Calculated properties

At the r2SCAN level, Zr3RhN in Cmcm shows a bulk modulus of 171 GPa. At the r2SCAN level, intermetallic Ni2Pt6Al in C2/m shows a plasma frequency of 3.77 eV, a rms Fermi velocity of 3.55 ×10⁵ m/s, a resistivity times mean free path of 14.2 ×10⁻¹⁶ Ω m², a lowest plasma frequency of 3.52 eV, a highest plasma frequency of 3.93 eV and a resistivity times mean free path along best axis of 13.1 ×10⁻¹⁶ Ω m². At the r2SCAN level, intermetallic ScNi15Al4 in P4/mmm shows a formation energy of -0.41 eV/atom. According to r2SCAN+rVV10, Ba2ZrSe2S2 in I4/mmm has a quadrupole coupling size (Zr) of 9.74 MHz, a highest NQR line (Zr) of 2.92 MHz, a field gradient Vzz (Se) of -0.042 ×10²¹ V/m², a field gradient's asymmetry (Se) of 0.00, a field gradient Vzz (S) of -0.54 ×10²¹ V/m² and a field gradient's asymmetry (S) of 0.96. According to r2SCAN, AgGaAl5 in P4/mmm has an electrons per atom (filled shells, Al 3p) of 2.1 and a band centre from the Fermi level (filled shells, Al 3p) of -4.16 eV. According to r2SCAN+rVV10, yttrium gold tin telluride (YAuSnTe3) in Pnma has an electron density of states mass of 1.8 m_e, an effective density of conduction states at 300 K of 6.2e+19 per cm³, a distance to the next conduction band of 0.00 eV, a hole mass of 0.30 m_e, a hole density of states mass of 0.71 m_e and an effective density of valence states at 300 K of 1.5e+19 per cm³. At the r2SCAN+rVV10 level, SrTeSe2 in Pm shows a states at Fermi level with spin-orbit coupling of 0.20 per eV per atom. At the r2SCAN level, intermetallic LaPd4Zn8 in I4/mmm shows an interband ε2 (3 eV) of 8.8 and an interband ε2 (5 eV) of 6.4. At the r2SCAN+U level, MnS3O9 in Cc shows a magnetic moment of 0.00 μB/atom. According to HSE06, rubidium sodium cobalt chloride (Rb3NaCo2Cl8) in P-3m1 has a sizes of the largest moments within atomic spheres (Co) of 2.58 μB. At the r2SCAN level, barium platinum indium germanide (Ba2Pt4In3Ge) in P-4m2 shows an absorption of a small sphere in water (400 to 700 nm) of 27 μm²/μm³ and an absorption of a small sphere in water (700 to 1350 nm) of 4.9 μm²/μm³. According to r2SCAN, intermetallic Ba2Mg16Al in R3m has an elastic constant (C11) of 67.2 GPa, an elastic constant (C12) of 19.1 GPa, an elastic constant (C13) of 12.6 GPa, an elastic constant (C33) of 77.8 GPa, an elastic constant (C44) of 23.6 GPa and an elastic constant (C14) of -0.6 GPa. According to r2SCAN+rVV10, rubidium lutetium chloride (Rb3LuCl6) in R-3 has a nearest neighbours (Lu–Cl) of 2.58 Å and a nearest neighbours (Rb–Cl) of 3.16 Å. According to HSE06, chalcopyrite MgSiN2 in I-42d has a computed band gap of 4.74 eV. Measurements on MgSiN2 (wurtzite-type superstructure, orthorhombic, Pna21) find a band gap of 5.6 eV (powder, X-ray absorption and emission spectroscopy). At the r2SCAN level, Ga5Sn2 in C2/m shows a computed band gap of 0.00 eV. At the r2SCAN+rVV10 level, intermetallic CaMn2Bi2 in P-3m1 shows an electrons per atom (filled shells, Mn 3d) of 5.4, a band centre from the valence band top (filled shells, Mn 3d) of -3.90 eV, an electrons per atom (filled shells, Bi 6s) of 1.8, a band centre from the valence band top (filled shells, Bi 6s) of -11.26 eV, an electrons per atom (filled shells, Bi 6p) of 4.6 and a band centre from the valence band top (filled shells, Bi 6p) of -2.67 eV.